DFT results

FrK2H3 (P-3m1) was studied in r2SCAN+rVV10, where its cell volume per atom equals 25.5 Å³ per atom.
Within rev-vdW-DF2, N (P63/mmc) (+3% uniaxial strain along [11-20]) (remark: without LO-TO splitting) is found to have a maximum zone-center phonon frequency (no LO-TO splitting) of 2367 cm-1. When unstrained N2 (Pa-3) is measured, the highest zone-centre phonon is 2328 cm⁻¹ (Raman).
tantalum arsenide (I4_1md, tetragonal) (applied [001]–[110] shear of +1.5%) was studied in PBEsol, where its lowest optical phonon frequency at Γ (imaginary shown as negative) equals 125.3 cm-1.
Within PBEsol, Ba1 Ge6 Ir2 La1 (Amm2, orthorhombic) (using the BaSrIr2Ge6 cell parameters) (remark: without LO-TO splitting) is found to have a maximum zone-center phonon frequency (no LO-TO splitting) of 256 cm-1.
La3Au3Bi2SbH3 (R3) was studied in SevenNet-0+D3(BJ) (machine-learned potential), where its heat of formation equals -0.66 eV atom⁻¹.
Ag1 Mg1 Pt1 Zn1 (F-43m, cubic) was studied in LDA, where its density of states N(E) averaged over approximately EF ± 0.2 eV equals 0.304 states/eV per atom and its Fermi velocity averaged over the Fermi surface equals 10.81 10⁵ m/s.
Within TASK, Au1 Li5 O2 Te1 (P4/mmm, tetragonal) is found to have a conduction-band effective mass of 0.55 m0.
Within LDA, As2 Ni2 Ti1 (P-3m1, trigonal) is found to have a density of states N(E) averaged over approximately EF ± 0.2 eV of 0.796 states/eV per atom.
Al1 In2 N4 Sc1 (R-3m, rhombohedral) (+2.4% (0001) biaxial strain) was studied in r²SCAN, where its energy difference ΔE with respect to the unstrained lattice equals 18.19 meV atom⁻¹ and its average in-plane normal stress (+ tensile, − compressive) equals 10.65 GPa.
Au1 Ba1 Ga2 In1 (Imm2, orthorhombic) was studied in PBEsol, where its cell volume per atom equals 23.6 Å³ per atom.
Ti2 Zn1 Zr3 (P4/mmm, tetragonal) (using the MgZr3Ti2 cell parameters) was studied in HSE06, where its density of states N(E) averaged over approximately EF ± 0.2 eV equals 0.846 states/eV per atom.
Within HSE06, Co1 Te4 Zn3 (P-42m, tetragonal) is found to have a hole conductivity effective mass (directional harmonic mean) of 0.362 m0 and a largest local magnetic moment (spin contribution) of 2.596 μ_B.
Within PBEsol, Al2 As4 Ca3 (C2/c, monoclinic) (+2.4% (010) biaxial strain) is found to have an energy difference ΔE with respect to the unstrained lattice of 8.638 meV atom⁻¹ and an average in-plane normal stress (+ tensile, − compressive) of 2.260 GPa.
Within HSE06, Ag3 Co2 (R-3m, rhombohedral) (remark: doubtful: it relaxed to a cell whose proportions differ from the given one's by over 8%) is found to have a magnetic moment per atom of 0.77 μB/atom.
C2 Hf4 P1 Sb1 (P-6m2, hexagonal) was studied in r2SCAN+rVV10, where its density of states N(E) averaged over approximately EF ± 0.2 eV equals 0.434 states/eV per atom.
Zr8Ni3Ge (P422) was studied in LDA, where its density of states N(E) averaged over approximately EF ± 0.4 eV equals 1.267 states/eV per atom.
Au1 In1 Sb2 (Pmm2, orthorhombic) was studied in PBEsol, where its ρ_calc equals 9.458 g/cm3, its mean nearest-neighbor separation equals 2.843 Å, its unit-cell edge length a equals 5.513 Å, its b equals 5.523 Å, its lattice parameter c equals 3.202 Å and its mean bond length between the Au site and its 6 nearest neighbours equals 2.928 Å.
Within PET-MAD-S 1.6 (machine-learned potential), Ti2AlN MAX phase is found to have a cell volume per atom of 13.2 Å³ per atom.
Within r2SCAN+D4, Ga3 In1 Se2 Te2 (R3m, rhombohedral) (-1% (0001) biaxial strain) is found to have a cell volume per atom of 28.4 Å³ per atom.
Ag1 Br6 Na2 Tl1 (R3, rhombohedral) was studied in PBEsol, where its bulk modulus B0 equals 26 GPa.
Ba1 Cu2 O3 Se1 Ti1 (P1, triclinic) was studied in r²SCAN, where its conduction-band effective mass equals 1.86 m0.
Ni1 Pt1 Y1 (Imma, orthorhombic) was studied in HSE12s+SOC, where its calculated energy gap equals 0.00 eV.
Cs1 Er1 Te2 (R-3m, rhombohedral) was studied in LDA (remark: not the ground state), where its density of states N(E) averaged over approximately EF ± 0.2 eV equals 4.413 states/eV per atom, its Fermi velocity averaged over the Fermi surface equals 0.341 10⁵ m/s, its spin polarization ratio near the Fermi energy equals -94.17 % and its largest local magnetic moment (spin contribution) equals 2.560 μ_B.
Cd5 Te6 Zn1 (P3m1, trigonal) was studied in PET-OMat-S (machine-learned potential), where its mean κ_lat (T = 300 K) equals 3.642 W/mK, its basal-plane (⊥ c) lattice thermal conductivity at T = 300 K equals 3.483 W/mK, its κL along the c axis at 300 K equals 3.958 W/mK and its isotopically pure lattice thermal conductivity κ_pure at 300 K, averaged over x, y and z equals 3.690 W/mK.